Computed values

## Eu3CoO4 in Pm-3m
MACE-MPA-0 (machine-learned potential) results
remark: without LO-TO splitting
highest-frequency Γ mode without LO–TO splitting: 309 cm-1

## Ag4OI2 in I4/mmm, No. 139
DFT (PBE) results
remark: doubtful
density of states within about 0.2 eV of the Fermi energy: 0.039 states/eV per atom

## WMo2N3 in P-3m1, -3% uniaxial strain along [1-100]
AM05 results
density of states within about 0.4 eV of the Fermi energy: 0.457 states/eV per atom

## AlInO3 in C2/m, No. 12
DFT-LDA results
me*: 0.26 m_0

## NiPt8Fe7 in Cmmm, No. 65, at 8 GPa
DFT (PBEsol) results
lattice constant a: 10.64 angstrom
lattice parameter b: 14.62 angstrom
lattice parameter c: 2.657 angstrom
crystallographic density Dx: 16.16 g/cc
average distance from each atom to its closest neighbor: 2.618 angstrom
shortest Pt nearest-neighbour distance: 2.615 angstrom

## CaMg2Sb2 in P-3m1, -1.2% uniaxial strain along [1-100]
DFT (PBE) results
mean lateral strain ε_lat: 0.317 %

## Zn3In2S6 in P3m1, +1.5% uniaxial strain along [1-100]
r2SCAN+D3(BJ) results
V/N: 21.3 Å³ per atom
experiment: unstrained Zn3In2S6 (P3m1): volume = 22.29 Å³/atom (diffraction)

## ordered SnS0.4Se0.4Te0.2 in Imm2, No. 44, +0.75% biaxial strain in the (010) plane
DFT (PBEsol) results
V/N: 26.6 Å³ per atom

## TiO2 in P3221, +0.8% biaxial strain in the (0001) plane
rev-vdW-DF2 results
remark: without LO-TO splitting
highest-frequency Γ mode without LO–TO splitting: 947 cm-1
experiment: unstrained TiO2 (rutile, P42/mnm): highest zone-centre phonon = 826 cm⁻¹ (Raman)

## Ga2ScYN4 in I-4, No. 82
DFT (PBEsol) results
V/N: 13.5 Å³ per atom

## quartz (silicon(IV) oxide) in P3_121, No. 152, +2.4% biaxial strain in the (0001) plane
DFT (PBEsol) results
V/N: 13.5 Å³ per atom
experiment: unstrained SiO2 (P3121): volume = 12.56 Å³/atom (diffraction)

## HfTi3N4 in Cmmm, +2.25% shear strain between [100] and [010]
DFT (PBEsol) results
density of states within about 0.2 eV of the Fermi energy: 0.398 states/eV per atom
strain energy Es: 2.477 meV atom⁻¹
stress in shear: 3.521 GPa

## Eu3Ni6Si2 in Im-3m
PBE+U results
V/N: 16.5 Å³ per atom

## ScGa2Y3N6 in Cm, on the lattice of ScGa2In3N6
DFT (PBEsol) results
ε(0): 12.9

## TiAu2 in I4/mmm, -0.8% biaxial strain in the (001) plane
DFT-LDA results
total magnetic moment per atom: 0.00 μ_B/atom

## Nb2CP in Pmc2_1, No. 26, at 4.5 GPa
optB88-vdW results
density of states within about 0.2 eV of the Fermi energy: 0.550 states/eV per atom